DFT results

Crystal	Symmetry	System	Method	Result	measured
YAl₄GaN₆	P3m1	-	LDA	ρ 4.236 g/cm^3; mean nearest-neighbour distance 1.914 Å; lattice parameter along the a axis 3.187 Å; unit cell dimension c 15.63 Å; average Y-site bond length (4 nearest neighbors) 2.150 Å	-
ThOs₂B₂	Fddd	+1.5% biaxial strain parallel to (010)	r²SCAN+SOC	density of electronic states g(E) within roughly 0.2 eV on either side of the Fermi level 0.289 states/eV per atom	-
WMo₃Ag₂Pt₂	Pmm2	-	rSCAN	density of electronic states g(E) within roughly 0.2 eV on either side of the Fermi level 0.501 states/eV per atom	-
L12 Fe3Pt	Pm-3m	+2% biaxial strain in the (001) plane, other dimensions held	r2SCAN	softest optical mode frequency at q = 0 (negative if unstable) 94.16 cm^-1	-
GeHf₂N₄	P2₁/m	-	PBE	effective mass of electrons 0.42 m0	-
1T-SnSe₂	P3̄m1	uniaxial strain ∥ [11̄00]: -2.25%, transverse dimensions constant	LDA	strain energy per atom 4.777 meV atom⁻¹; axial stress under uniaxial loading (tensile positive) -2.661 GPa	-
CuPt₂FeO₄	C2/m	-	PBE	formation enthalpy -0.70 eV per atom	-
ilmenite CdTiO₃	-	(0001)-plane biaxial strain: +2%, cell clamped out of plane	LDA	strain energy per atom 13.31 meV atom⁻¹; average in-plane stress (σxx + σyy)/2 (tensile > 0) 8.887 GPa	-
ScIn₂BN₄	P3m1	-	PBE	directional harmonic mean hole mass ⟨1/mh*⟩⁻¹ 0.424 m0	-
LuNiF6	P42/mcm	-	PBE+U	lattice parameter along the a axis 4.762 Å; unit cell dimension c 8.261 Å	-
VB₂	P6₃/mmc	-	r²SCAN+rVV10	V/N 8.2 Å³ per atom	VB2 (P6/mmm): volume 7.93 Å³/atom (295 K, diffraction)
PtSeTe	P3m1	-	LDA	density of electronic states g(E) within roughly 0.2 eV on either side of the Fermi level 0.346 states/eV per atom; Fermi-surface average of vF 5.478 10⁵ m/s	-